Calculated properties

[r²SCAN] orthorhombic B2CTaW2 (space group Cmmm): volume per atom = 10.7 Å^3/atom
[r2SCAN+rVV10] hexagonal Fe2Ga2S5 (space group P6_3/mmc): volume per atom = 18.9 Å^3/atom
[HSE] tetragonal calcium metaborate (space group I-4): volume per atom = 9.4 Å^3/atom [observed: CaB2O4 (Pccn): volume 10.35 Å³/atom (diffraction)]
[rev-vdW-DF2] rhombohedral Bi2CaS2Te2 (space group R-3m): volume per atom = 29.4 Å^3/atom
[HSE06+D3] monoclinic Br4PdPt (space group C2/c): volume per atom = 24.8 Å^3/atom
[r²SCAN] orthorhombic BaPb3Pd5 (space group Cmcm): volume per atom = 23.0 Å^3/atom
[r²SCAN] trigonal CIr2Th2 (space group P-3m1): volume per atom = 21.0 Å^3/atom
[r2SCAN+U] monoclinic F5MoSn (space group C2/c): volume per atom = 15.2 Å^3/atom
[GGA-PBE] palmierite-type lead orthovanadate: volume per atom = 15.1 Å^3/atom [observed: volume 16.27 Å³/atom (diffraction)]
[r2SCAN+rVV10] monoclinic AgAlCl5 (space group C2/m): volume per atom = 26.6 Å^3/atom
[r2SCAN+rVV10] tetragonal BrEu3F4I (space group I4mm): volume per atom = 20.9 Å^3/atom
[r2SCAN+U] monoclinic MnO5PV (space group C2/c): volume per atom = 11.4 Å^3/atom
[r²SCAN] cubic CdHg3Te4 (space group P-43m): volume per atom = 35.4 Å^3/atom
[r2SCAN+rVV10] monoclinic BiBrHgO2 (space group C2/c): volume per atom = 20.5 Å^3/atom
[r2SCAN+U] cubic O4TiV2 (space group Fd-3m): volume per atom = 11.1 Å^3/atom
[HSE] orthorhombic AuNa2Sb (space group Cmcm): volume per atom = 26.1 Å^3/atom [observed: volume 25.62 Å³/atom (diffraction)]
[r²SCAN] hexagonal AuCrS2 (space group P6_3/mmc): volume per atom = 19.3 Å^3/atom [observed: AuCrS2 (R3m): volume 18.78 Å³/atom (diffraction)]
[GGA-PBEsol] cubic BeCo2Si (space group Fm-3m): volume per atom = 9.3 Å^3/atom
[HSEsol] CsNaGa2Te4 (space group C222): volume per atom = 32.8 Å^3/atom
[r²SCAN] hexagonal O2S2Y2Zr (space group P6_3/mmc): volume per atom = 17.0 Å^3/atom
[r2SCAN+rVV10] Mg2GeTeBr4 (space group R-3m): volume per atom = 27.4 Å^3/atom
[r²SCAN] cubic Ba2CrO6Ru (space group Fm-3m): volume per atom = 12.6 Å^3/atom
[r²SCAN] cubic NNb4Ni2 (space group Fd-3m): volume per atom = 13.9 Å^3/atom
[r²SCAN] LaPdHg (space group P-62m): volume per atom = 23.8 Å^3/atom
[r²SCAN] rhombohedral lithium osmate (space group R32): volume per atom = 10.6 Å^3/atom
[r²SCAN] rhombohedral O6Ra2TeTi (space group R3m): volume per atom = 16.0 Å^3/atom
[GGA-PBE] AuCu3-type ScIn3 (space group Pm-3m): volume per atom = 23.4 Å^3/atom [observed: volume 22.18 Å³/atom (diffraction)]
[GGA-PBE] orthorhombic LaLiSn2 (space group Cmcm): volume per atom = 25.5 Å^3/atom
[GGA-PBE] cubic AuGaHf (space group F-43m): volume per atom = 20.6 Å^3/atom
[r²SCAN] orthorhombic rhodium oxyhydroxide (space group P2_12_12_1): volume per atom = 8.2 Å^3/atom
[r2SCAN+U] rhombohedral CrFeMnO6Tc (space group R3): volume per atom = 10.6 Å^3/atom
[GGA-PBE] RbCuS (space group Cmcm): volume per atom = 35.2 Å^3/atom